First-principles data

- In2O3 (indium sesquioxide) [C2/m]: DFT (r2SCAN) calculated energy gap 1.2 eV; vs observed: In2O3 (bixbyite): optical gap 3.7 eV (onset of strong direct absorption, not the fundamental gap, optical absorption)
- (11-20) MgZn3O4 surface [R-3m], 4.6 Å film: DFT-PBE calculated energy gap 0.0 eV; vs observed: MgZn3O4 (alloy, P63mc): band gap 3.83 eV (film, optical absorption)
- LiBiI4 [Imma]: HSE06@PBE calculated energy gap 2.3 eV
- KYF4, (11-20) film, about 8 Å thick (on the ordered crystal's own axes), with Cs for the outermost K: HSE06@PBE calculated energy gap 8.3 eV
- matlockite (PbFCl), (100) slab, 8.1 Å film: hybrid DFT (HSE06) calculated energy gap 4.9 eV; vs observed: bulk PbFCl (P4/nmm): optical gap 4.59 eV (single crystal, transmission edge)
- (110) 3C-carborundum surface [F-43m], 7.7 Å film, hydrogen-capped: optB88-vdW calculated energy gap 2.2 eV; vs observed: bulk SiC (3C, F-43m): band gap 2.3 eV (indirect)
- (010) TaNb3AsP3 surface [Cm], 6.7 Å film: DFT-PBEsol calculated energy gap 0.0 eV
- (001) TiAu2 surface [I4/mmm], 8.5 Å film: AM05 calculated energy gap 0.0 eV
- Li4GeS2O2 [Cmcm]: DFT-PBE calculated energy gap 1.9 eV
- SnSiO4 [C2]: HSEsol calculated energy gap 4.2 eV
- CoNi [R-3m], (10-10) surface, 4.2 Å film: optB88-vdW calculated energy gap 0.0 eV
- BiS2 (bismuth disulfide) [C2/m], (001) slab, 22.0 Å film: DFT-PBE calculated energy gap 1.2 eV; vs observed: BiS2 (monoclinic high-pressure phase, C2/m): band gap 1.1 eV (powder, UV-Vis-NIR spectroscopy)
- Bi3Se4 [R-3m], ultrathin sheet, 2 layers: LDA (VWN) calculated energy gap 0.0 eV
- chalcopyrite ZnSnAs2 [I-42d], (110) surface, 10.3 Å film: hybrid DFT (HSE06) calculated energy gap 0.9 eV; vs observed: bulk ZnSnAs2 (I-42d): band gap 0.7 eV
- GeSiO4 [C2221], (110) surface, 10.0 Å film: DFT-PBEsol calculated energy gap 3.8 eV
- (110) MgPb surface [P4/mmm], 13.1 Å film: DFT (LDA) calculated energy gap 0.0 eV
- (110) ZrGeTe4 surface [Cmc2_1], 7.7 Å film: DFT (r2SCAN) calculated energy gap 0.6 eV; vs observed: bulk ZrGeTe4 (Cmc21): band gap 0.5 eV (photoresponse onset)
- (001) Ta2NbGe6 surface [C222], 13.5 Å film: vdW-DF-cx calculated energy gap 0.0 eV
- greenockite (cadmium(II) sulfide), (11-20) slab, 4.1 Å film: PBEsol+D3 calculated energy gap 2.6 eV; vs observed: bulk CdS (wurtzite, P63mc): band gap 2.5 eV (bulk)
- InAlPSb [R3m], (11-20) surface, 4.3 Å film: DFT-PBE calculated energy gap 1.7 eV
- Al2GaP2As [Imm2], (010) surface, 5.9 Å film: DFT-PBEsol calculated energy gap 0.2 eV
- AuAg [Pmmn], (010) surface, 6.1 Å film: DFT-PBEsol calculated energy gap 0.0 eV
- SnSi2Ge3 [Cmc2_1]: hybrid DFT (HSE06) calculated energy gap 0.8 eV
- AlIn2P2As [Cm]: DFT-PBE calculated energy gap 0.6 eV
- AlAs (aluminium arsenide), (110) slab, 10.1 Å film: hybrid DFT (HSE06) calculated energy gap 1.5 eV; vs observed: bulk AlAs (zinc blende, F-43m): band gap 2.1 eV (photoresponse of surface barrier contact)
- PbO (lead monoxide) [Pmn2_1], ultrathin sheet, 4 layers: HSE06@PBE calculated energy gap 2.7 eV; vs observed: bulk PbO (α, P4/nmm): band gap 1.96 eV (direct)
- MoSeTe [R3m]: LDA+SOC calculated energy gap 0.5 eV
- (010) Ta3CN2 surface [Amm2], 9.0 Å film: WC calculated energy gap 0.0 eV
- ScInGa2Al4O12 [Pm]: mBJ calculated energy gap 4.9 eV
- (11-20) In4AlAs2Sb3 surface [R3m], 6.8 Å film: DFT (r2SCAN) calculated energy gap 0.5 eV
- WMoO4 [Cm]: DFT-PBE calculated energy gap 0.8 eV
- In4As3P [P-43m]: r2SCANh calculated energy gap 0.5 eV